[GGA-PBEsol] HfGeO4 (space group I-4m2): volume = 12.3 Å³ per atom [experiment: HfGeO4 (I41/a): volume 10.34 Å³/atom (diffraction)]
[PET-MAD-S 1.6+D3(BJ) (machine-learned potential)] K4InIBr4 (space group I4/m): volume = 36.8 Å³ per atom
[r²SCAN] Mg2LaZnP3 (space group P63/mmc): lattice constant a = 4.130 Å, lattice constant c = 21.55 Å, density = 3.609 g/cm³, mean distance to the nearest neighbour = 2.575 Å
[PBEsol+DMFT] RuPdZnGa (space group Pmmm): largest lasting moment of a d shell in the paramagnet = 0.086 μB, largest instantaneous moment of a d shell = 1.405 μB, mass enhancement of the quasiparticles = 1.165
[GFN1-xTB (tight binding)] InGa6P7 (space group Imm2): volume = 22.8 Å³ per atom
[PET-OMat-S (machine-learned potential)] Mg3CdO4 (space group Cmmm), at p = 5 GPa: mean lattice thermal conductivity at 300 K = 8.547 W/(m K), mean lattice thermal conductivity at 300 K with a single isotope of each element = 8.786 W/(m K)
[HSE06+D3(BJ)] CF5NS2 (space group P-1) (remark: without LO-TO splitting): highest zone-center phonon frequency = 2013 cm⁻¹
[GGA-PBEsol] OsSbS (space group P21/c), at the lattice parameters of FeSbS: theoretical band gap = 1.41 eV [experiment: unstrained OsSbS (P21/c): band gap 1.2 eV (powder, 300 K, handbook value)]
[r²SCAN] NaYRuH6 (space group F-43m), -1.6% biaxial strain in the (111) plane: lowest optical phonon at the zone centre (negative if imaginary) = 168.9 cm⁻¹, mean electronic relative permittivity = 4.941, long-wavelength refractive index (mean over directions) = 2.223, birefringence (extraordinary less ordinary index) = -0.003
[evGW@r2SCAN] CuHg2AlS4 (space group I-4): theoretical smallest direct gap = 0.742 eV
[GGA-PBEsol] Cs4Ba3SrBi4 (space group I-42m): mean electron effective mass = 0.20 electron masses
[r²SCAN] CaCdRuZn3 (space group R3m): volume = 17.2 Å³ per atom
[r²SCAN] NaLi2LaBi2 (space group P-3m1): density = 6.345 g/cm³, mean distance to the nearest neighbour = 2.988 Å, lattice constant a = 4.813 Å, lattice constant c = 7.745 Å, mean distance from the Bi site to its 10 nearest neighbours = 3.209 Å
[MS0] ZnScZr2 (space group P4mm): volume = 21.2 Å³ per atom
[GGA-PBEsol] Pb4GeS3Se2 (space group I4mm) (remark: doubtful: the gap is so narrow that the bands may be inverted): mean electron effective mass = 0.48 electron masses
[rVV10+U+SOC] ilmenite-type NiTiO3, -1.5% uniaxial strain parallel to [0001] (remark: not the ground state): net magnetic moment = 0.40 μB per atom [experiment: unstrained NiTiO3 (R-3): saturation moment per atom 0.446 μB (in a saturating field, 1.5 K, pulsed-field magnetisation)]